First-principles data

| compound | space group | expt. | method | average volume per atom [Å³/atom] |
|---|---|---|---|---|
| skippenite (Bi2Se2Te) | R-3m | volume = 29.43 Å³/atom (diffraction) | PET-OMat-S+D3(BJ) (machine-learned potential) | 30.1 |
| ordered Si0.375Ge0.625 | P-43m | - | PET-OMat-S (machine-learned potential) | 22.4 |
| TaVMo8Ge3Si3 | C2 | - | PET-OMat-S (machine-learned potential) | 14.8 |
| ZnAlInSe4 | I-4 | - | PET-OMat-S+D3(BJ) (machine-learned potential) | 25.0 |
| hexagonal zinc telluride | P63mc | volume = 27.59 Å³/atom (diffraction) | Stillinger-Weber (force field) | 28.4 |
| Zn2STe | P3m1 | - | Stillinger-Weber (force field) | 24.3 |
| In3GaP4 | Cm | - | GFN1-xTB (tight binding) | 25.3 |
| MnP-type PtGe | Pnma | volume = 16.14 Å³/atom (diffraction) | DFT-PBEsol | 16.2 |